AlCl3 (C2/m) / DFT (PBEsol) / formation energy -1.61 eV atom⁻¹; vs experiment: formation enthalpy = -705.5 kJ/mol, or -1.828 eV/atom (298 K, Kubaschewski thermochemical tables)
Ru2TiGe (Fm-3m) / vdW-DF3-opt2 / formation energy -0.69 eV atom⁻¹
AlVTe2O8 (P21/c) / vdW-DF3-opt2 / formation energy -1.99 eV atom⁻¹
SrSeO4 (P21/c) / r2SCAN+rVV10 / formation energy -1.91 eV atom⁻¹; vs experiment: formation enthalpy = -1143 kJ/mol (298 K)
uvarovite (Cr2Ca3Si3O12) / revPBE+D3 / formation energy -2.76 eV atom⁻¹; vs experiment: formation enthalpy = -6034.6 kJ/mol (uvarovite, 298 K)
Ba4B11O20F (Cmc21, no. 36) / r2SCAN+rVV10 / formation energy -2.94 eV atom⁻¹
chalcopyrite AgAlSe2 (I-42d) / DFT (LDA) / formation energy -0.57 eV atom⁻¹
In2Li2GeS6 (Cc, no. 9) / LAK / formation energy -0.98 eV atom⁻¹
BIBO (BiBO) / r2SCANh / formation energy -2.31 eV atom⁻¹
zinc-blende GaAs (F-43m) / revPBE+D3 / formation energy -0.29 eV atom⁻¹; vs experiment: formation enthalpy = -71 kJ/mol (298 K)
ZnNd2BaO5 (I4/mcm, no. 140) / revPBE+D3 / formation energy -2.76 eV atom⁻¹
AlHfAu2 (Fm-3m, no. 225) / DFT (PBE) / formation energy -0.50 eV atom⁻¹
Al2Mg3Si3O12 garnet / DFT (PBE) / formation energy -2.82 eV atom⁻¹; vs experiment: formation enthalpy = -6290.8 kJ/mol (pyrope, 298 K, calorimetric)
Os2Sc (P63/mmc, no. 194) / BEEF-vdW, with its ensemble's spread / formation energy -0.36 eV atom⁻¹
NiLuC2 (Amm2, no. 38) / r2SCANh / formation energy -0.42 eV atom⁻¹
EuVO4 (I41/amd) / hybrid DFT (HSE06) / formation energy -2.86 eV atom⁻¹
CrB-type niobium monoboride / DFT (r2SCAN) / formation energy -0.86 eV atom⁻¹
rocksalt potassium hydride / vdW-DF3-opt2 / formation energy -0.29 eV atom⁻¹; vs experiment: formation enthalpy = -57.82 kJ/mol (B1, 298 K)
Ca4PrO(BO3)3 (Cm) / revPBE+D3 / formation energy -2.96 eV atom⁻¹
åkermanite (dicalcium magnesium disilicate) / optB88-vdW / formation energy -3.21 eV atom⁻¹; vs experiment: formation enthalpy = -3864.8 kJ/mol (akermanite, 298 K)
rocksalt tantalum mononitride / revTPSS / formation energy -0.94 eV atom⁻¹; vs experiment: TaN (phase not stated): formation enthalpy = -58.2 kcal/mol (298 K)
Na2In2SiS6 (Cc) / r2SCANh / formation energy -1.05 eV atom⁻¹
tungsten tetraboride (P63/mmc, no. 194) / AM05 / formation energy -0.28 eV atom⁻¹
MnP-type rhodium germanide / DFT (PBE) / formation energy -0.54 eV atom⁻¹; vs experiment: formation enthalpy = -110 kJ/mol (by direct synthesis calorimetry)